Calculated properties

VW3S2Se6 [Pm] by PBE+D3(BJ) -> volume 19.1 Å³/atom
titanium niobium oxide (TiNbO4) [I-4m2] by SCAN -> net magnetic moment 0.12 μB/atom
AlCuSiO4 [I212121], at 3 GPa by TPSS (remark: doubtful) -> hole mass (harmonic mean over directions) 6.176 m_e
VSi5C6 [P-4m2], +1.5% uniaxial strain along [001] by r2SCAN -> theoretical band gap 0.00 eV
barium lanthanum nickel oxide (Ba2LaNi3O7) [Pmmm] by r2SCAN -> net magnetic moment 0.38 μB/atom
rhombohedral WS2, -0.75% biaxial strain in the (0001) plane by PBEsol+D3(BJ) -> hole mass (harmonic mean over directions) 0.567 m_e, energy relative to the unstrained cell 1.914 meV/atom, mean in-plane stress, positive in tension -2.519 GPa; vs lab value: WS2 (single layer, P63/mmc): hole mass 0.39 m_e (monolayer, film, 300 K, parabolic fit of ARPES bands)
rocksalt HfN [Fm-3m] by PBE -> density of states within about 0.2 eV of the Fermi level 0.299 states/eV per atom, mean Fermi velocity 11.07 10⁵ m/s
Mn3SO6 [R-3] by PBE (remark: not the ground state) -> density 4.483 g/cm³, mean distance to the nearest neighbour 1.837 Å, lattice constant a 8.543 Å, lattice constant c 10.30 Å, mean distance from the S site to its 6 nearest neighbours 1.715 Å
ordered In0.4Ga0.6P [C2] by PBE+D3(BJ) (remark: doubtful: it includes the strain energy of another functional's geometry) -> formation energy -0.32 eV/atom
ordered ZnSe0.5Te0.5 [P3m1], +3% biaxial strain in the (0001) plane by PBEsol (remark: without LO-TO splitting) -> highest zone-center phonon frequency 208 cm-1
ScSbSe2Te, 2D slab by PET-OMat-S (machine-learned potential) -> lowest optical phonon at the zone centre (negative if imaginary) 50.82 cm⁻¹
indium gallium aluminum nitride (In4GaAlN6) [P3m1], -1% uniaxial strain along [11-20] by PBE -> mean electron effective mass 0.07 m_e